Computed values

Q: What does r2SCAN+D4 give for Bi2PtTeSe4 (P3m1)?
A: The atomic volume is 27.1 Å3/atom.

Task: estimate the r2SCAN+D4 result for GaN4O4F7 (P1).
Answer: atomic volume 13.0 Å3/atom

Q: What does r2SCAN give for O₅Sc₂Zr (P1̄)?
A: The atomic volume is 11.7 Å3/atom.

Task: estimate the r2SCAN result for BaInSn (P6̄m2).
Answer: atomic volume 35.3 Å3/atom

Task: estimate the r2SCAN result for RbAsO2 (Pbcm).
Answer: atomic volume 19.9 Å3/atom
As measured, it has a volume of 19.13 Å³/atom (diffraction).

Task: estimate the r2SCAN+rVV10 result for I₃Rh (P1̄).
Answer: atomic volume 31.9 Å3/atom

Task: estimate the r2SCAN+rVV10 result for As₂BKLi₂ (I4/mmm).
Answer: atomic volume 22.0 Å3/atom

Q: What does r2SCAN give for AgF₆RbTh (P6̄)?
A: The atomic volume is 16.4 Å3/atom.

Q: What does HSE06+D3 give for AsClS (P2₁/c)?
A: The atomic volume is 23.9 Å3/atom.

Task: estimate the r2SCAN result for Au₂Se (Pn3̄m).
Answer: atomic volume 28.3 Å3/atom

Q: What does r2SCAN give for Ga₄Mo₃O₁₆Zn₄ (P6₃mc)?
A: The atomic volume is 10.7 Å3/atom.

Task: estimate the r2SCAN result for vacancy-ordered double perovskite Cs₂I₆Sn.
Answer: atomic volume 46.1 Å3/atom
Experimentally, it has a volume of 43.67 Å³/atom (293 K, diffraction).

Q: What does r2SCAN give for BClO₃Sn₂ (P321)?
A: The atomic volume is 18.2 Å3/atom.

Task: estimate the PBEsol result for BaAg2SnSb (I4mm).
Answer: atomic volume 26.2 Å3/atom

Q: What does r2SCAN give for BaO₃Te (Pnma)?
A: The atomic volume is 19.4 Å3/atom.
In the lab, BaO3Te (P21/m) shows a volume of 18.76 Å³/atom (diffraction).

Q: What does r2SCAN give for FO₃SrV (Pnma)?
A: The atomic volume is 12.8 Å3/atom.

Task: estimate the r2SCAN result for Na₃PtRa₅ (I4mm).
Answer: atomic volume 54.8 Å3/atom

Task: estimate the r2SCAN result for Cs₄H₈Pb₂Pd (P3̄m1).
Answer: atomic volume 26.4 Å3/atom

Task: estimate the r2SCAN result for Cs₄O₅U (I4/m).
Answer: atomic volume 26.1 Å3/atom

Task: estimate the r2SCAN+rVV10 result for AgBiLu₂Te₂ (P3̄m1).
Answer: atomic volume 28.4 Å3/atom

Task: estimate the r2SCAN result for La₂LuSn (P4/mmm).
Answer: atomic volume 30.0 Å3/atom

Task: estimate the r2SCAN result for Ca₃Cu₂FeN₄ (P4̄m2).
Answer: atomic volume 14.0 Å3/atom

Q: What does r2SCAN give for La₂Th₂Yb (R3̄m)?
A: The atomic volume is 34.9 Å3/atom.

Task: estimate the r2SCAN result for AuLi₂PSe₄ (I4̄).
Answer: atomic volume 23.6 Å3/atom